At the PBEsol level, the neutral P vacancy (V_{P}) in CuSnPF (space group P4/mmm) (simulation box of 32 atoms) shows an electronic density of states near the Fermi level (within about 0.4 eV) of 0.173 states/eV per atom. At the PBE+D3(BJ) level, MoSeTe (space group P3m1) (remark: doubtful: the gap is so narrow that the bands may be crossed or inverted) shows a calculated direct band gap of 0.856 eV. According to PBEsol, the neutral Lu vacancy (V_{Lu}) in GaLuO3 (space group C2/m) (30-atom cell, chemical potentials of the pure elements) (remark: doubtful) has a defect formation enthalpy ΔH_f of 13.84 eV. According to PBE, the (100) surface of In4AlP5 (space group Imm2) (6.2 Å film) has a γ_surf of 0.67 J/m². At the Tersoff (force field) level, Si3Ge (space group P-4m2) shows a volume per atom of 20.6 A^3/atom. According to PBE, In3AlN4 (space group P-43m) has a D_calc of 6.108 g cm⁻³, an average nearest-neighbour interatomic distance of 2.025 Å, a cell parameter a of 4.880 Å, an average nearest-neighbor distance around In (CN = 4) of 2.180 Å and an average nearest-neighbor distance around Al (CN = 4) of 1.933 Å. At the LDA level, a 2D sheet of Tl4O3 (space group P21/m) (1L nanosheet) shows an ionization energy of 4.88 eV. At the PBEsol level, the (110) face of AuCoSb4 (space group P2/m) (9.5 Å thick) shows a γ_surf of 0.68 J/m². According to PW91, neutral antisite Al on the Nb sublattice (Al_{Nb}) in GaAlNb6 (space group Pm-3) (simulation box of 32 atoms) has an electronic density of states near the Fermi level (within about 0.4 eV) of 1.044 states/eV per atom. According to r2SCAN, the (11-20) face of GaSrSiH (space group P3m1) (8.4 Å thick) has a conduction band minimum below the vacuum level of 3.30 eV. At the PBEsol level, the (100) face of manganese monoarsenide (space group Pnma) (10.8 Å thick) shows an electronic density of states near the Fermi level (within about 0.2 eV) of 0.535 states/eV per atom, a DOS spin polarization near E_F of -28.97 % and a maximum local spin moment of 3.039 Bohr magnetons. At the PET-OMat-S (machine-learned potential) level, Ga3AlIn4P4As4 (space group P1) shows a speed of sound (longitudinal, polycrystalline) of 4.768 km s⁻¹, a polycrystalline transverse sound velocity of 2.714 km s⁻¹ and a Debye temperature from elastic constants of 307.2 K. At the PBE+D3(BJ) level, neutral antisite Ga on the In sublattice (Ga_{In}) (site 1 of 2) in Al3GaIn2N6 (space group P3m1) (36-atom cell, chemical potentials of the pure elements) (remark: doubtful: it includes the strain energy of another functional's geometry) shows a defect formation enthalpy ΔH_f of -1.64 eV. At the PBE level, Ru substituting for Co (Ru_{Co}) in beta-cobalt monoaluminide (12.5% Ru-doped) (remark: doubtful: the average over energy may be far from the value at the Fermi level itself, and can even change the other way) shows an electronic density of states near the Fermi level (within about 0.4 eV) of 0.413 states/eV per atom. According to PBEsol, PdAu (space group R-3m) (under +1% of biaxial strain in the (0001) plane ({111} on the underlying cubic axes)) has an electronic density of states near the Fermi level (within about 0.4 eV) of 0.669 states/eV per atom. At the PET-MAD-S 1.6 (machine-learned potential) level, the (0001) surface of ilmenite-type MgGeO3 (space group R-3) (18.6 Å film) shows a γ_surf of 1.13 J/m². According to WC, the (11-20) face of RuW (space group R-3m) (8.3 Å thick) (remark: doubtful: it includes the strain energy of another functional's geometry) has a γ_surf of 2.99 J/m². According to PBE+D3(BJ), a 2D sheet of HfTeS2 (space group P21/m) (number of layers: 2) has a work function Φ of 4.59 eV. According to LDA, the (11-20) face of wurtzite tin monocarbide (film thickness: 7.1 Å, termination: H) has an ionization energy of 4.92 eV. According to PBEsol, the (010) surface of Hf3TiN2 (space group Amm2) (7.5 Å film) has a γ_surf of 2.58 J/m². According to PET-MAD-S 1.6 (machine-learned potential), Na2MoO4 (space group Fd-3m) has a volume per atom of 13.3 A^3/atom. Experimentally, it has a volume of 13.50 Å³/atom (298 K, diffraction). At the r2SCAN level, Pd3Ni2MnGe3 (space group Amm2) (remark: doubtful: it includes the strain energy of another functional's geometry) shows an enthalpy of mixing ΔH_mix from the P-62m end members MnPdGe and NiPdGe of -3.196 meV per atom. At the PBE level, the (100) face of VTiO4 (space group I-4m2) (7.5 Å thick) shows an average nearest-neighbour interatomic distance of 1.836 Å, a slab thickness between the outermost nuclei of 6.115 Å and a min. internuclear distance of 1.739 Å. According to r2SCAN+rVV10, the (101) face of InCr2 (space group I4/mmm) (8.6 Å thick) has a work function Φ of 3.75 eV. At the HSE06 level, the (100) face of GaSc3N4 (space group I4/mmm) (6.7 Å thick) shows a conduction band minimum below the vacuum level of 2.26 eV. At the PBE0@PBE level, MgZn5O6 (space group R3) shows a calculated maximum bandgap in the neighbourhood of the Fermi energy of 3.614 eV and a calculated energy gap between occupied and unoccupied states of 3.614 eV. According to LDA, Hf substituting for Zr in alpha-Zr (space group P63/mmc) (1 in 36) has a cell parameter a of 3.155 Å, a lattice parameter c of 5.069 Å, an average nearest-neighbor distance at the 12-coordinate dopant site of 3.127 Å and an atomic volume change ΔΩ/Ω_0 of -0.102 %. At the PBEsol level, a neutral Ge vacancy (site 1 of 2) in Ge3N4 (space group P31c) (28-atom cell) shows a total spin moment per cell of 4 Bohr magnetons. According to PBEsol, S substituting for P (S_{P}) in Cu2LiP2 (space group I4/mmm) (10% S-doped) has an electronic density of states near the Fermi level (within about 0.4 eV) of 0.200 states/eV per atom. According to PBE, the neutral Si vacancy (V_{Si}) (site 1 of 2) in GeSi3O8 (space group Immm) (simulation box of 36 atoms) has an avg. 1NN radial relaxation around the defect (+ outward, − inward) of 0.131 Å and a maximum host-atom displacement Δr_max of 0.135 Å. According to PBE, the neutral Zr vacancy (V_{Zr}) (site 1 of 2) in Sn2Zr3Ca3C2 (space group P-4m2) (30-atom cell, chemical potentials of the pure elements) (remark: doubtful: it includes the strain energy of another functional's geometry) has a defect formation enthalpy ΔH_f of 1.37 eV. According to HSE06@PBE, wurtzite germanium carbide (space group P63mc) has a calculated band-gap energy of 3.23 eV.